crystal & space group & system & functional & remark & result & measured \\
\hline
palladium nickel silicide (Pd$_{3}$Ni$_{5}$Si$_{8}$) & Pm & - & MACE-MPA-0 (machine-learned potential) & - & lowest zone-center optical phonon frequency (negative if imaginary) 99.69 cm⁻¹ & - \\
yttrium scandium gallium nitride (YSc$_{2}$Ga$_{2}$N$_{5}$) & Imm2 & - & DFT-PBEsol & - & harmonic mean of the directional hole effective masses 0.432 m_0 & - \\
MoReS$_{2}$Se$_{2}$ & Cm & biaxially strained by +2% in the (100) plane & optB88-vdW & - & DOS within ~0.2 eV of E$_{F}$ 0.482 states/eV per atom & - \\
Sn3Si5C4Ge4 & P3m1 & - & PET-OMAD-S (machine-learned potential) & - & lowest zone-center optical phonon frequency (negative if imaginary) 34.16 cm⁻¹ & - \\
ordered Ga$_{0.75}$Al$_{0.25}$As$_{0.75}$P$_{0.25}$ & Amm2 & - & DFT (r2SCAN) & - & ρ 4.613 g/cm3; mean NN distance 2.411 Å; a 3.973 Å; unit-cell edge length b 7.942 Å; c 11.22 Å; avg. NN distance at the P site (4 neighbors) 2.396 Å & - \\
Cd2Hg5Se7 & R3m & - & PET-MAD-S 1.6 (machine-learned potential) & - & lowest zone-center optical phonon frequency (negative if imaginary) 14.12 cm⁻¹ & - \\
ordered Cd$_{1.5}$Mg$_{0.5}$SnO$_{3}$ & P4mm & at p = 3 GPa & rVV10 & - & a 4.088 Å; c 11.07 Å; ρ 6.237 g/cm3; mean NN distance 2.209 Å; minimum first-shell coordination distance d$_{min}$ of Cd 2.192 Å; distance from Cd to its farthest first-shell neighbor 2.258 Å & - \\
germanium (Ge) & - & 2D form & DFT-PBE & - & WF 4.7 eV & - \\
Si$_{2}$CrMo$_{2}$N$_{5}$ & R3m & - & DFT-PBE & not the ground state & DOS within ~0.2 eV of E$_{F}$ 0.516 states/eV per atom; largest atomic spin magnetic moment 0.000 μ_B & - \\
hafnium germanate (HfGeO$_{4}$) & P2$_{1}$/c & - & HSEsol & - & calculated band gap 4.0 eV & - \\
ordered Ba$_{0.5}$Sr$_{0.5}$TiO$_{3}$ & Cm & +5.4% shear, axes [100] and [010] & MACE-MPA-0 (machine-learned potential) & - & energy relative to the unstrained structure 3.002 meV atom⁻¹; shear stress component 1.703 GPa & - \\
sodium carbonate (Na$_{2}$CO$_{3}$) & P6$_{3}$/mmc & biaxially strained by +1.5% in the (0001) plane & PET-OMAD-S (machine-learned potential) & - & mean atomic volume 12 A^3/atom & unstrained Na2CO3 (C2/m): volume 11.56 Å³/atom (295 K, diffraction) \\
calcium titanate (CaTiO$_{3}$) & P4mm & - & DFT (r2SCAN) & - & static k value 44 & CaTiO3 (perovskite): static permittivity 170 (at 50 Hz) \\
GeSi$_{5}$ & P2/m & at p = 3 GPa & DFT-PBEsol & - & calculated band gap 0.4 eV & - \\
calcium magnesium titanium oxide (CaMgTi$_{2}$O$_{6}$) & I-42m & - & DFT-PBE & - & harmonic mean of the directional hole effective masses 0.900 m_0 & - \\
potassium hexafluorocobaltate(III) (K$_{3}$CoF$_{6}$) & Fm-3m & - & PET-OMat-S (machine-learned potential) & - & mean atomic volume 17 A^3/atom & - \\
indium aluminum gallium nitride (InAlGaN$_{3}$) & Cm & - & DFT-PBE & - & a 12.12 Å; unit-cell edge length b 3.293 Å; c 7.905 Å; ρ 5.527 g/cm3; mean NN distance 1.962 Å; lattice parameter β (conventional cell) 105.1 deg & - \\
lutetium gallium aluminum oxide (LuGa$_{2}$AlO$_{6}$) & R3 & - & DFT-PBE & doubtful: it includes the strain energy of another functional's geometry & formation energy from the elements -2.5 eV/atom & - \\
ordered Bi$_{2}$Se$_{0.5}$Te$_{2.5}$ & Cm & - & PBE+D3(BJ) & - & formation energy from the elements -0.2 eV/atom & - \\
YHf$_{2}$Zr intermetallic & Pmm2 & +3.6% [001] uniaxial strain, lateral dimensions fixed & DFT-PBEsol & - & lowest zone-center optical phonon frequency (negative if imaginary) 66.29 cm⁻¹ & - \\
cadmium titanium chloride (CdTiCl$_{6}$) & - & 2D form, biaxial strain ε$_{∥}$ = +2.4% & GLLB-SC & - & calculated band gap 3.7 eV & - \\
ordered Si$_{0.5}$Ge$_{0.5}$ & P-3m1 & - & GFN1-xTB (tight binding) & - & mean atomic volume 23 A^3/atom & - \\
Ga5ScN6 & R3 & - & GFN1-xTB (tight binding) & - & lowest zone-center optical phonon frequency (negative if imaginary) 84.09 cm⁻¹ & - \\
ω-tungsten diboride & - & under biaxial strain of -2.4% in the (10-10) plane, other dimensions fixed & SCAN & - & DOS within ~0.4 eV of E$_{F}$ 0.233 states/eV per atom & - \\
ordered Ga$_{0.25}$Al$_{0.75}$N & Cm & - & PET-OMat-S (machine-learned potential) & - & mean atomic volume 11 A^3/atom & - \\
Cr3Si & Pm-3n & - & DFT (r2SCAN) & - & DOS within ~0.2 eV of E$_{F}$ 0.652 states/eV per atom & - \\
rutile (titanium dioxide) & - & biaxially strained by -1.5% in the (001) plane & GW (G₀W₀@PBE) & - & calculated smallest valence-to-conduction band gap at the same k-point 3.259 eV & unstrained TiO2 (rutile, P42/mnm): smallest direct gap 3.2 eV \\
NaH$_{6}$SO$_{6}$F & R3 & - & DFT-PBE & - & ρ 2.263 g/cm3; mean NN distance 1.173 Å; a 5.944 Å; c 12.67 Å; avg. NN distance at the S site (6 neighbors) 1.686 Å & - \\
CdHgBr2I2 & P-4m2 & +3% biaxial strain in the (001) plane & PBE+D3(BJ) & - & a 4.445 Å; c 11.22 Å; ρ 5.442 g/cm3; mean NN distance 2.752 Å; minimum first-shell coordination distance d$_{min}$ of Cd 2.818 Å; distance from Cd to its farthest first-shell neighbor 2.818 Å & - \\
Zr$_{5}$Nb$_{3}$ intermetallic & Pm & - & DFT (LDA) & - & DOS within ~0.2 eV of E$_{F}$ 1.280 states/eV per atom & - \\
HfSi$_{3}$O$_{8}$ & C2/m & - & GW (G₀W₀@PBE) & - & calculated smallest valence-to-conduction band gap at the same k-point 5.706 eV & - \\
ordered KTa$_{0.5}$Nb$_{0.5}$S$_{3}$ & P4/m & at p = 6 GPa & DFT-PBE & - & calculated band gap 0.0 eV & - \\